Within DFT (r2SCAN), P substituting for S (site 2 of 2) in SrCa5S6 (C2/m) (1 in 24) (remark: doubtful: two programs disagree under PBEsol) is found to have a largest spin moment on one atom of 0.608 μB. Within HISS, a BiMnCuSe₃(010) slab (P2₁/m) (film 3.9 angstroms in thickness) (remark: not the ground state) is found to have a largest spin moment on one atom of 4.570 μB. Within PBEsol+SOC, FeRb₂Se₂O₆ (R3̄m) is found to have a largest spin moment on one atom of 3.575 μB and a largest orbital moment on one atom, in size of 0.142 μB. Chlorine-site tellurium (Te_Cl) in rhombohedral yttrium oxychloride (on 1 of 8 sublattice sites) was studied in HSE06+D3(BJ) (remark: doubtful: differences from other cells or methods may come from unequal k-meshes, smearings or other settings), where its largest spin moment on one atom equals 0.597 μB. Within DFT (PBEsol), K2RuF2Cl4 (C2/m) is found to have a largest spin moment on one atom of 1.198 μB. Within DFT (PBEsol), Pd substituting for Ni (site 2 of 4) in IrCo5Ni4 (P3m1) (25% Pd) is found to have a largest spin moment on one atom of 1.754 μB. VMgO₃ (Cmcm) was studied in r2SCAN+D3(BJ)-ATM, where its largest spin moment on one atom equals 0.788 μB. perovskite TiYO₃ was studied in vdW-DF2, where its largest spin moment on one atom equals 0.802 μB. Measurements on it find an ordered moment of 0.753 μB (for Ti, 2 K, neutron powder diffraction). Within hybrid DFT (HSE06), DyVO4 (I41/amd) is found to have a largest spin moment on one atom of 4.940 μB. Experimentally, it has an ordered moment of 9 μB (for Dy, 1.85 K). CoLi₂NaF₆ (R3) was studied in PBEsol+U, where its largest spin moment on one atom equals 3.220 μB. manganese metagermanate (C2/c) was studied in DFT (PBEsol) (remark: not the ground state), where its largest spin moment on one atom equals 4.242 μB. Measurements on it find an ordered moment of 4.29 μB (for Mn, 4 K, neutron powder diffraction). Within hybrid DFT (HSE06), VTiO₃ (R3c) (remark: not the ground state) is found to have a largest spin moment on one atom of 2.410 μB. a ReCsCl₆(112̄0) slab (R3̄) (film 4.7 angstroms in thickness) was studied in HSE12s, where its largest spin moment on one atom equals 1.433 μB. MgNiO2 (P-6m2) was studied in AM05+U, where its largest spin moment on one atom equals 1.666 μB. Within HISS, a neutral Pd vacancy in Rb2PdSSe (Imm2) (35-atom cell) is found to have a largest spin moment on one atom of 0.339 μB. a perovskite gadolinium indate(100) slab (film 8.8 angstroms in thickness) was studied in DFT (PBEsol), where its largest spin moment on one atom equals 6.854 μB. Within hybrid DFT (HSE06), a NiCs₂Cl₅(100) slab (I4mm) (film 10.8 angstroms in thickness) is found to have a largest spin moment on one atom of 0.985 μB. a CmCl₃(0001) slab (P6₃/m) (film 6.2 angstroms in thickness) was studied in DFT (r2SCAN), where its largest spin moment on one atom equals 6.820 μB. Within PBEsol+U, lithium manganese(III) oxide (Fddd) is found to have a largest spin moment on one atom of 3.256 μB. As measured, LiMnO2 (Pmmn) has an ordered moment of 3.69 μB (for Mn, 11 K, neutron powder diffraction). CoMgO₃ (R3̄) was studied in AK13, where its largest spin moment on one atom equals 0.730 μB. A film, in (0001) orientation, of Au₃Mn (approx. thickness 9 Å, Pd instead of the outermost Au) was studied in DFT (r2SCAN), where its largest spin moment on one atom equals 4.510 μB. Within HISS, a two-dimensional crystal of SnVS₄ (P2/c) (1-layer) is found to have a largest spin moment on one atom of 1.101 μB. Within DFT (PBEsol), a ferrous pyrophosphate(010) slab (C2/m) (film 8.0 angstroms in thickness) is found to have a largest spin moment on one atom of 3.395 μB. Within DFT (PBEsol), NpOSe (P4/nmm) is found to have a largest spin moment on one atom of 3.183 μB.